crystal & symmetry & case & functional & computed band gap [eV] & measured \\
\hline
L12 Fe3Pt(111) & - & 4.3 Å film & DFT-PBEsol & 0.00 & - \\
Ca2NI(11-20) & R-3m & 3.8 Å film & HSE06@PBE & 2.29 & - \\
InGaAl2P4(11-20) & R3m & 9.8 Å film & DFT-PBEsol & 0.96 & - \\
fergusonite YNbO4 & C2/c & (010) surface, 10.9 Å film & r2SCAN+D3(BJ)-ATM & 3.95 & YNbO4 (C2/c): optical gap 4.4 eV (at an unstated temperature, from Tauc plots of transmittance, on a single crystal) \\
Na4Zn2SnGeO8 & P-1 & - & PBE0@PBE & 4.09 & - \\
Cd4TeSe3 & P-43m & - & PBE0@PBE & 1.97 & - \\
InGaP2(100) & Pmn2_1 & 10.0 Å film & DFT-PBEsol & 1.01 & bulk Ga0.5In0.5P (alloy, F-43m): band gap 1.98 eV \\
rutile SnO2 & P42/mnm & - & DFT-r2SCAN & 1.58 & band gap 3.5 eV (n-type electrode) \\
ZnCd2WN4 & Pc & - & DFT-PBE & 1.46 & - \\
alpha-MoSi2(110) & - & 11.3 Å film & DFT-PBE & 0.00 & - \\
Mg2SnS3(010) & Immm & 13.7 Å film & DFT-HSE06 & 1.55 & - \\
In4Al3GaS2Se6 & P3m1 & - & PBE+D3(BJ) & 0.96 & - \\
sellaite (MgF2) & - & (001) slab, 7.5 Å film & PW91 & 6.00 & bulk MgF2 (P42/mnm): optical gap 11.8 eV (single crystal) \\
LaLuO3 & - & (11-20) film, about 8 Å thick (on the ordered crystal's own axes), with Y for the outermost La & DFT-PBE & 2.61 & - \\
C(110) & Fd-3m & 16.4 Å film, hydrogen-capped & PBE0@PBE & 3.34 & bulk C (diamond, Fd-3m): band gap 5.4 eV (300 K) \\
fluorite-type SrCl2(110) & Fm-3m & 22.0 Å film & DFT-r2SCAN & 5.36 & bulk SrCl2 (Fm-3m): band gap 7.5 eV \\
Ta4N5(001) & I4/m & 4.3 Å film & DFT-PBE & 0.00 & - \\
BaGaO2F & P4/mmm & - & DFT-PBE & 1.36 & - \\
β-GaS & P6_3/mmc & sheet, 4 layers & HSE06@PBE & 2.44 & GaS (beta-GaS, hexagonal layered, P63/mmc): band gap 2.44 eV (few layers, 10.3 nm, spectroscopic imaging ellipsometry) \\
Ga2PSb(11-20) & R3m & 6.1 Å film & DFT-PBE & 0.00 & - \\
zincblende SiGe(110) & - & 17.8 Å film, hydrogen-capped & DFT-PBE & 0.88 & Si0.5Ge0.5 (alloy, amorphous): optical gap 1.43 eV (film, hydrogenated a-Si,Ge:H, about 50 at.% Ge, magnetron sputtered, Tauc plot) \\
SnGeS2 & Pmc2_1 & - & DFT (LDA) & 0.67 & - \\
SnSSe & P3m1 & sheet, 2 layers & DFT-HSE06 & 1.49 & SnSSe (alloy, P-3m1): band gap 1.59 eV (nanostructure, diffuse reflectance) \\
BaO10 & P4/mcc & - & PBE+D3(BJ) & 0.00 & - \\